{"formula": "AuBa2N", "sg": "R-3m", "xc": "PBEsol+D3", "V/N [A^3/atom]": 26}
{"formula": "PdNb2S4Se2", "sg": "C2/m", "case": "+1% uniaxial strain along [010]", "xc": "rVV10", "remark": "without LO-TO splitting", "highest-frequency Γ mode without LO–TO splitting [cm-1]": 355}
{"formula": "ordered In0.5Ga0.5P0.5As0.5", "sg": "P3m1", "xc": "GGA-PBEsol", "remark": "without LO-TO splitting", "highest-frequency Γ mode without LO–TO splitting [cm-1]": 339}
{"formula": "PbCdSeTe", "sg": "P3m1", "xc": "LAK", "remark": "doubtful: it includes the strain energy of another functional's geometry", "enthalpy of formation [eV per atom]": -0.5}
{"formula": "Cd2K3Cl7", "sg": "I4/mmm", "case": "at the lattice parameters of Rb3Cd2Cl7", "xc": "HSE", "remark": "without LO-TO splitting", "highest-frequency Γ mode without LO–TO splitting [cm-1]": 227}
{"formula": "ordered HgBeS0.5Se1.5", "sg": "P3m1", "xc": "GGA-PBEsol", "V/N [A^3/atom]": 22}
{"formula": "CuCd5", "sg": "P4/mmm", "xc": "PET-MAD-S 1.6 (machine-learned potential)", "lowest zone-center optical phonon frequency (negative if imaginary) [cm-1]": 24.10}
{"formula": "ZnCdBr4", "sg": "P2221", "xc": "r²SCAN", "static relative permittivity": 6}
{"formula": "InPt2Sc3", "sg": "P4/mmm", "xc": "r²SCAN", "density of states N(E) averaged over approximately EF ± 0.2 eV [states/eV per atom]": 0.577, "direction-averaged Drude plasma frequency [eV]": 5.398, "ωp (basal plane) [eV]": 5.627, "free-carrier plasma energy in the c direction [eV]": 4.907, "bulk resistivity × MFP, directional mean [10⁻¹⁶ Ω m²]": 11.08, "ρλ figure of merit for basal-plane transport [10⁻¹⁶ Ω m²]": 10.40}
{"formula": "ordered CuIn0.5Ga0.5Se2", "sg": "I-4", "case": "uniaxially strained by +2% along [110], zero transverse strain", "xc": "GGA-PBEsol", "lowest zone-center optical phonon frequency (negative if imaginary) [cm-1]": 60.11}
{"formula": "CdI2-type VI2", "case": "uniaxially strained by +3% along [1-100], zero transverse strain", "xc": "HSE06+D3", "remark": "without LO-TO splitting", "highest-frequency Γ mode without LO–TO splitting [cm-1]": 207}
{"formula": "FeNbTa", "sg": "Imma", "xc": "HSE", "remark": "without LO-TO splitting", "highest-frequency Γ mode without LO–TO splitting [cm-1]": 353}
{"formula": "LaCoNiP2", "sg": "I-4m2", "case": "+1% biaxial strain in the (001) plane", "xc": "HSE12", "remark": "doubtful: it relaxed to a cell whose proportions differ from the given one's by over 8%", "calculated bandgap [eV]": 0.0}
{"formula": "Ge4SSe2Te", "sg": "P2/m", "xc": "GGA-PBEsol", "Voigt–Reuss–Hill shear modulus [GPa]": 46.90, "Hill Young's modulus EH [GPa]": 113.1, "Hill-averaged Poisson ratio": 0.206, "longitudinal wave speed cL in a polycrystal [km/s]": 4.695, "speed of sound (shear waves, polycrystal) [km/s]": 2.857, "Debye temperature ΘD from the average sound velocity [K]": 335.5}
{"formula": "SrCO3", "sg": "C2/m", "xc": "MS-PBEl", "V/N [A^3/atom]": 14, "experiment": "SrCO3 (Pnma): volume 12.76 Å³/atom (diffraction)"}
{"formula": "HgCu2GeS2Te2", "sg": "C2", "case": "ε_biax = +1% in the (010) plane", "xc": "HSE", "V/N [A^3/atom]": 24}
{"formula": "VMnInH6", "sg": "P312", "xc": "r²SCAN", "remark": "doubtful: the cell isn't fully relaxed", "net magnetization [μB per atom]": 0.1}
{"formula": "Pb6S2TeSe3", "sg": "Cm", "xc": "PET-OMat-S (machine-learned potential)", "speed of sound (shear waves, polycrystal) [km/s]": 1.686, "Debye temperature ΘD from the average sound velocity [K]": 180.5}
{"formula": "Al3NiTa2", "sg": "P63/mmc", "case": "under 10 GPa", "xc": "GGA-PBEsol", "density of states N(E) averaged over approximately EF ± 0.4 eV [states/eV per atom]": 0.418}
{"formula": "ZrSc3", "sg": "Pm-3m", "xc": "r²SCAN", "calculated bandgap [eV]": 0.0}
{"formula": "Ru3TaGe2", "sg": "P4/mmm", "xc": "r²SCAN", "lowest zone-center optical phonon frequency (negative if imaginary) [cm-1]": 80.83}
{"formula": "Al6Zn2Ni", "sg": "P-62m", "xc": "GGA-PBEsol", "V/N [A^3/atom]": 15}
{"formula": "FeCoGe4", "sg": "Cmmm", "xc": "HSE", "net magnetization [μB per atom]": 0.3}
{"formula": "chalcopyrite CuAlS2", "sg": "I-42d", "case": "-3% biaxial strain in the (110) plane", "xc": "r²SCAN", "strain energy [meV/atom]": 17.11, "mean in-plane normal stress in the tension-positive convention [GPa]": -5.030}